Simulation summary

* C4Cl6Ge2O4Ru [P21/c], at 4 GPa: HSE06+D3 longest distance from O to its first shell of neighbours 1.131 Å, change in volume -20.49 %
* C$_{6}$H$_{15}$N$_{3}$O$_{7}$ [P2$_{1}$], under 1.5 GPa pressure: r²SCAN+D3(BJ) lowest optical phonon at the zone centre (negative if imaginary) 40.58 cm⁻¹
* Ti2S [P63/mmc]: r²SCAN+SOC density of states within about 0.2 eV of the Fermi level 0.692 states/eV per atom
* SnZrMo$_{2}$S$_{8}$ [P2/m]: HSE06 hybrid DFT theoretical band gap 0.0 eV
* CoTa$_{2}$B$_{2}$ [Immm]: PET-OMat-S (machine-learned potential) formation energy -0.7 eV/atom
* orthorhombic potassium metaaluminate: DFT (PBEsol) (remark: doubtful) hole mass (harmonic mean over directions) 3.687 m_e
* Cu$_{3}$Ni$_{5}$ [Cmmm]: DFT-LDA net magnetic moment 0.2 μB/atom
* Ni$_{7}$Co [Fm-3m]: TASK net magnetic moment 0.9 μB/atom
* MgBeSi2As4 [I-4], -1% biaxial strain in the (001) plane: HSE06 hybrid DFT mean electron effective mass 0.34 m_e
* hexagonal Mn5Ge3 [P63/mcm], -1.2% biaxial strain in the (0001) plane: DFT (PBEsol) volume 13 Å³/atom
* NiCo$_{3}$Fe$_{3}$ [I4mm], under biaxial strain of +1.2% in the (110) plane: r2SCAN meta-GGA strain normal to the (110) plane -2.090 %
* SnAu$_{2}$ [Fm-3m]: SCAN volume 22 Å³/atom
* hexagonal dilithium peroxide, under uniaxial strain of -1.5% in the [1-100] direction: AM05 theoretical smallest direct gap 2.303 eV; vs experimental value: unstrained LiO (P63/mmc): optical gap 3.0 eV (powder, 295 K, UV/Vis diffuse reflectance)
* Al$_{2}$GaIn$_{3}$As$_{6}$ [Cm], under biaxial strain of +2.4% in the (001) plane: DFT (PBEsol) median energy of the optical transitions 3.201 eV, energy relative to the unstrained cell 9.144 meV/atom, mean in-plane stress, positive in tension 2.430 GPa
* Mo$_{2}$ZrS$_{8}$ [C2/m]: GFN1-xTB (tight binding) (remark: doubtful: it relaxed to a cell whose proportions differ from the given one's by over 8%) theoretical band gap 1.1 eV
* ordered Hg$_{0.75}$Zn$_{0.25}$S$_{0.25}$Te$_{0.75}$ [R3m]: r2SCAN meta-GGA (remark: doubtful: the gap is so narrow that the bands may be inverted) hole mass (harmonic mean over directions) 0.159 m_e
* CdBaNaSb [P-43m]: DFT (PBEsol) bulk modulus 24 GPa
* C$_{2}$H$_{8}$IN [C2/m], under 4.5 GPa pressure: r²SCAN+D3(BJ) lattice constant a 9.519 Å, lattice constant b 9.196 Å, lattice constant c 5.116 Å, density 2.676 g/cm³, mean distance to the nearest neighbour 1.181 Å, shortest distance from H to its first shell of neighbours 1.039 Å
* CdSnO3 [R-3c], -2% biaxial strain in the (0001) plane: WC theoretical band gap 0.9 eV; vs experimental value: unstrained CdSnO3 (Pnma): band gap 3.0 eV (powder)
* Rb$_{2}$KCs$_{3}$O$_{6}$ [Imm2]: mTASK theoretical band gap 4.7 eV
* PbBa [P-1], at the lattice parameters of BaGa: SevenNet-0 (machine-learned potential) bulk modulus 45 GPa
* NaMgSb [P4/nmm], +2% uniaxial strain along [110], other dimensions held: PET-OMAD-S+D3(BJ) (machine-learned potential) energy relative to the unstrained cell 1.620 meV/atom, uniaxial stress, positive in tension 1.001 GPa
* Pb$_{2}$AuSrGe [I4mm]: BEEF-vdW density of states within about 0.2 eV of the Fermi level 0.543 states/eV per atom
* Cr$_{3}$Se$_{4}$ [R-3]: DFT-LDA (remark: doubtful: the average over energy may be far from the value at the Fermi level itself, and can even change the other way) density of states within about 0.4 eV of the Fermi level 0.772 states/eV per atom